Calculated properties

Q: What does PBE+D3(BJ) give for V2S3Se in P3m1, no. 156?
A: The ρ is 4.481 g/cm^3, the average nearest-neighbor distance ⟨dNN⟩ is 2.361 angstrom, the cell parameter a is 3.173 angstrom, the c-axis length is 11.77 angstrom and the average distance from the V site to its 6 nearest neighbors is 2.374 angstrom.

Q: What does DFT-LDA give for Sr2ZrNbO6 in P4/mmm, no. 123?
A: The ρ is 5.710 g/cm^3, the average nearest-neighbor distance ⟨dNN⟩ is 2.171 angstrom, the cell parameter a is 5.721 angstrom, the c-axis length is 4.045 angstrom and the average distance from the Nb site to its 6 nearest neighbors is 1.997 angstrom.

Task: estimate the GGA-PBEsol result for B2 TlY.
Answer: ρ 9.362 g/cm^3, average nearest-neighbor distance ⟨dNN⟩ 3.233 angstrom, cell parameter a 3.733 angstrom and average distance from the Tl site to its 8 nearest neighbors 3.233 angstrom
Experiment gives it a = 3.751 Å (diffraction).

Q: What does GGA-PBE give for Ru2NiAl3 in Pmmm?
A: The ρ is 7.223 g/cm^3, the average nearest-neighbor distance ⟨dNN⟩ is 2.541 angstrom, the cell parameter a is 3.033 angstrom, the b-axis length is 4.150 angstrom, the c-axis length is 12.48 angstrom and the average distance from the Ni site to its 8 nearest neighbors is 2.572 angstrom.

Q: What does PBE+D3(BJ) give for ReWS2Se2 in P3m1, no. 156?
A: The ρ is 8.937 g/cm^3, the average nearest-neighbor distance ⟨dNN⟩ is 2.443 angstrom, the cell parameter a is 3.187 angstrom, the c-axis length is 12.50 angstrom and the average distance from the Re site to its 6 nearest neighbors is 2.473 angstrom.

Q: What does r²SCAN give for FeMn in Pm-3m?
A: The ρ is 7.803 g/cm^3, the average nearest-neighbor distance ⟨dNN⟩ is 2.483 angstrom, the cell parameter a is 2.867 angstrom and the average distance from the Mn site to its 8 nearest neighbors is 2.483 angstrom.

Q: What does GGA-PBE give for Mo3C2 in Pnma?
A: The ρ is 9.157 g/cm^3, the average nearest-neighbor distance ⟨dNN⟩ is 2.173 angstrom, the cell parameter a is 6.053 angstrom, the b-axis length is 2.961 angstrom, the c-axis length is 12.62 angstrom and the mean first-shell distance at the Mo site is 2.211 angstrom.

Task: estimate the GGA-PBEsol result for NbSi3C4 in P3m1, no. 156.
Answer: ρ 4.162 g/cm^3, average nearest-neighbor distance ⟨dNN⟩ 1.927 angstrom, cell parameter a 3.132 angstrom, c-axis length 21.15 angstrom and average distance from the Nb site to its 4 nearest neighbors 2.055 angstrom